PET-MAD-S 1.6+D3(BJ) (machine-learned potential) predicts that C3H5N9 (P-1) (at 3 GPa) has a volume of 8 Å³ per atom. In experiments on C3H5N9 (P-1) at ambient pressure, the volume is 9.92 Å³/atom (150 K, diffraction).